Simulation summary

## SiO2 (silica) (#141), at a pressure of 4 GPa
GGA-PBEsol results
static dielectric constant ε0: 8.9
expt.: SiO2 (amorphous, vitreous silica) at ambient pressure: static permittivity = 3.8 (293 K)

## 2H-AgGaO2
r²SCAN results
static dielectric constant ε0: 10.6

## rutile germanium dioxide (#136), -1.5% biaxial strain parallel to (001)
GGA-PBE results
static dielectric constant ε0: 14.2
expt.: unstrained GeO2 (P42/mnm): static permittivity = 14.5 (single crystal, in the basal plane, infrared reflectance)

## wurtzite zinc selenide, +2% biaxial (0001) strain at constant perpendicular cell length
GGA-PBE results
remark: doubtful
static dielectric constant ε0: 11.2
expt.: unstrained ZnSe (F-43m): static permittivity = 8.66

## AlInN2 (#156), at a pressure of 5 GPa
GGA-PBEsol results
remark: doubtful
static dielectric constant ε0: 10.5

## cubic zinc telluride, uniaxial [110] strain of +1.5%
GGA-PBE results
remark: doubtful
static dielectric constant ε0: 12.3
expt.: unstrained ZnTe (F-43m): static permittivity = 9.7

## soda niter (sodium nitrate), -1% biaxial strain parallel to (0001)
GGA-PBE results
static dielectric constant ε0: 5.5
expt.: unstrained NaNO3 (R-3c): static permittivity = 5.18 (static or low frequency)

## Mg2SnSiN4 (I-4), -1.6% uniaxial strain along [001]
GGA-PBE results
static dielectric constant ε0: 9.8

## Li2SnF6 (lithium hexafluorostannate) (#162), uniaxial [11-20] strain of +1%
r²SCAN results
static dielectric constant ε0: 6.7

## Li3N (P6/mmm), -1.5% biaxial strain in the (10-10) plane
GGA-PBEsol results
static dielectric constant ε0: 11.1
expt.: unstrained Li3N (P6/mmm): static permittivity = 6 (along c, infrared reflectivity)

## AgYCs2F6 (#225)
r²SCAN results
static dielectric constant ε0: 10.3

## La2O3 (lanthanum oxide) (#191), -1% biaxial strain parallel to (0001)
GGA-PBEsol results
static dielectric constant ε0: 18.6
expt.: La2O3 (phase not stated): static permittivity = 30 (gate dielectric material)

## Ge2CO2 (I-4m2)
PBE+D3(BJ) results
static dielectric constant ε0: 9.1

## NaTa3O8 (Pmmn)
GGA-PBEsol results
static dielectric constant ε0: 12.8

## zinc-blende cadmium selenide (#216), cell parameters taken from CdS
GGA-PBE results
remark: doubtful
static dielectric constant ε0: 10.2
expt.: unstrained CdSe (hexagonal, P63mc): static permittivity = 10.6 (298 K)

## CaLa2S4 (calcium lanthanum sulfide) (#122), +1% biaxial strain parallel to (001)
GGA-PBEsol results
static dielectric constant ε0: 20.7

## tetragonal barium tetrafluorostannate, uniaxial [110] strain of +1%
PBE+D3(BJ) results
static dielectric constant ε0: 37.0

## half-Heusler BiCoZr
GGA-PBEsol results
static dielectric constant ε0: 29.2

## cubic perovskite barium zirconate, initial space group: Pm-3m
GGA-PBEsol results
static dielectric constant ε0: 74.6
expt.: static permittivity = 43 (cubic perovskite)

## SnSiO4 (#65)
LDA results
static dielectric constant ε0: 12.6

## CaCN2 (R-3m), +3% shear strain between [0001] and [1-100]
GGA-PBE results
static dielectric constant ε0: 8.4

## spinel CdY2S4, +1% biaxial strain parallel to (001)
GGA-PBEsol results
remark: doubtful
static dielectric constant ε0: 14.5

## PtS2 (platinum disulfide) (#186)
PBE+D3(BJ) results
remark: doubtful
static dielectric constant ε0: 16.9

## ScNaO2 (#141)
GGA-PBEsol results
static dielectric constant ε0: 41.5